When tetragonal Sr2MnFeO6 (space group P4/mmm, No. 123) is calculated with PW91, the volume per atom is 11.5 A^3/atom.
We ran PET-OMat-S (machine-learned potential) on cubic Ti3Sn (space group Pm-3m, No. 221) and found that its volume per atom is 18.0 A^3/atom.
When tetragonal Pb2HfTiO6 (space group P4/mmm, No. 123) is calculated with revPBE, the volume per atom is 13.7 A^3/atom.
When monoclinic ZrTi3Ge4Si4 (space group C2, No. 5) (-0.5% [001] uniaxial strain) is calculated with PET-MAD-S 1.6 (machine-learned potential), the volume per atom is 15.5 A^3/atom.
We ran LDA on monoclinic Mg5Al3 (space group C2, No. 5) and found that its volume per atom is 19.2 A^3/atom.
We ran PET-OMAD-S (machine-learned potential) on orthorhombic TaNbP2 (space group Imm2, No. 44) and found that its volume per atom is 15.5 A^3/atom.
We ran PBE on rhombohedral KO3Br (space group R3m, No. 160) and found that its volume per atom is 18.6 A^3/atom. As measured, it has a volume of 16.95 Å³/atom (diffraction).
When W is calculated with SevenNet-0 (machine-learned potential), the volume per atom is 16.2 A^3/atom. Experimentally, it has a volume of 15.85 Å³/atom (298 K, diffraction).
When rhombohedral PbSiGe2 (space group R3m, No. 160) is calculated with PET-OMAD-S (machine-learned potential), the volume per atom is 26.1 A^3/atom.
We ran LDA on 2H-WTe2 (space group P6_3/mmc, No. 194) and found that its volume per atom is 24.3 A^3/atom.
When trigonal InGa3Te2Se2 (space group P3m1, No. 156) (-2% [0001] uniaxial strain) is calculated with r²SCAN+D3(BJ)-ATM, the volume per atom is 28.4 A^3/atom.
When monoclinic NaLiP2Se4 (space group Cm, No. 8) is calculated with PBEsol, the volume per atom is 21.5 A^3/atom.
When monoclinic SnGe2Si3N8 (space group Pm, No. 6) (biaxially strained by +1.2% in the (001) plane) is calculated with MACE-MPA-0 (machine-learned potential), the volume per atom is 12.4 A^3/atom.
We ran PET-MAD-S 1.6 (machine-learned potential) on HfSiO4 (space group C2) (at 3 GPa) and found that its volume per atom is 14.1 A^3/atom. In experiments on HfSiO4 (I41/amd) at ambient pressure, the volume is 10.73 Å³/atom (diffraction).
When orthorhombic In2Al3P5 (space group Imm2, No. 44) (biaxially strained by -1% in the (100) plane) is calculated with PBEsol, the volume per atom is 22.0 A^3/atom.
When monoclinic ZnSiO3 (space group C2/m, No. 12) (+3% [010] uniaxial strain) is calculated with PBE, the volume per atom is 10.0 A^3/atom. Measurements on unstrained ZnSiO3 (C2/c) find a volume of 11.05 Å³/atom (diffraction).
We ran rVV10 on spinel MgIn2O4 (space group Fd-3m) and found that its volume per atom is 13.3 A^3/atom.
When In2BAs3 (space group P3m1) is calculated with PBE, the volume per atom is 24.3 A^3/atom.
We ran PBEsol on orthorhombic La3FeAl2O9 (space group Cmmm, No. 65) and found that its volume per atom is 10.8 A^3/atom.
When Hf3Al3C5 (space group P63/mmc) is calculated with PBEsol, the volume per atom is 11.7 A^3/atom.
We ran r²SCAN+D3(BJ) on monoclinic TaNbMo2S8 (space group Pm, No. 6) and found that its volume per atom is 18.5 A^3/atom.
When orthorhombic SrCaNi5Zn5 (space group Cmm2, No. 35) (-3% [100] uniaxial strain) is calculated with TPSS, the volume per atom is 15.0 A^3/atom.
When monoclinic Ta5NbC6 (space group C2/m, No. 12) is calculated with PET-OMAD-S (machine-learned potential), the volume per atom is 11.0 A^3/atom.
When triclinic H2SO3 (space group P1, No. 1) is calculated with vdW-DF-cx, the volume per atom is 10.5 A^3/atom.
We ran PET-OMAD-S (machine-learned potential) on orthorhombic LaF3 (space group Pnma, No. 62) and found that its volume per atom is 15.1 A^3/atom. Experimentally, LaF3 (P-3c1) has a volume of 13.80 Å³/atom (diffraction).
When triclinic MgH2MoO5 (space group P-1, No. 2) is calculated with PBE, the volume per atom is 12.2 A^3/atom. When MgH2MoO5 (P-1) is measured, the volume is 11.79 Å³/atom (diffraction).
When hexagonal Ta2HfSnS4 (space group P-6m2, No. 187) is calculated with PBEsol, the volume per atom is 19.5 A^3/atom.
We ran PBEsol on InGaAl2N4 (space group Pm) and found that its volume per atom is 11.8 A^3/atom.
When Mg14CuMnO16 (space group P4/mmm) is calculated with PBEsol, the volume per atom is 9.4 A^3/atom.
We ran PBEsol on tetragonal K3Ca2Cl7 (space group I4/mmm, No. 139) and found that its volume per atom is 30.5 A^3/atom.
When monoclinic LiO8 (space group C2/m, No. 12) (biaxially strained by +2% in the (001) plane) is calculated with PBE+D3(BJ), the volume per atom is 10.7 A^3/atom.
We ran PBEsol on tetragonal LaPd2Ge2 (space group I4/mmm, No. 139) and found that its volume per atom is 19.0 A^3/atom.